PET-OMAD-S (machine-learned potential) run on rhombohedral CdO6Si2Zn (space group R3), +1.5% uniaxial strain along [1-100] finished: mean atomic volume = 9.8 Å³ per atom
DFT-PBEsol run on HfS4Zr, two-dimensional crystal, +1.5% biaxial strain in its plane finished: electron affinity = 5.22 eV
GW (G0W0 from PBE) run on trigonal AlN2Sc (space group P3m1), on the lattice of InAlN2 finished: theoretical band gap = 4.34 eV
DFT-PBEsol run on Mn5Si3-type pentatantalum trisilicide finished: calculated density = 13.04 g/cm3, mean nearest-neighbour distance = 2.589 Å, cell parameter a = 7.464 Å, unit cell dimension c = 5.220 Å, minimum distance from Ta to any other atom = 2.582 Å [lab value: density 13060 kg/m³ (hexagonal), a = 7.47, c = 5.23 Å (D8_8)]
DFT (LDA) run on hexagonal C3GeSi2 (space group P6_3mc) (remark: doubtful: it includes the strain energy of another functional's geometry) finished: ΔEf = -0.04 eV/atom
DFT-PBEsol run on hexagonal NTiZr2 (space group P6_3/mmc) finished: density of states N(E) averaged over approximately EF ± 0.2 eV = 0.901 states/eV per atom
GFN1-xTB (tight binding) run on trigonal Ge3Si (space group P3m1) finished: theoretical direct gap Eg,dir = 0.632 eV
PW91 run on orthorhombic lead titanium oxide (space group Amm2) finished: mean atomic volume = 13.0 Å³ per atom [lab value: PbTiO3 (P4mm): volume 12.67 Å³/atom (158 K, diffraction)]
MACE-MPA-0+D3(BJ) (machine-learned potential) run on monoclinic Al2AsGa3Sb4 (space group Cm), -3% biaxial strain in the (001) plane, other dimensions held finished: E_strained − E_unstrained = 22.34 meV/atom, avg. in-plane stress (+ = tension) = -4.664 GPa
DFT-PBEsol run on LiMn2O4 (space group Fd-3m) finished: magnetic moment = 0.71 μB/atom
PET-OMAD-S (machine-learned potential) run on monoclinic Ba2BiO6Ta, -0.5% biaxial strain in the (100) plane finished: mean atomic volume = 15.5 Å³ per atom
SevenNet-l3i5 (machine-learned potential) run on trigonal Mg6S5Te (space group P3m1) finished: elastic stiffness coefficient c44 = 16.15 GPa, polycrystalline Poisson's ratio ν (Hill average) = 0.340, longitudinal wave velocity of the polycrystalline aggregate = 5.557 km s⁻¹, S-wave velocity of the polycrystalline material = 2.737 km s⁻¹, ΘD (elastic) = 313.9 K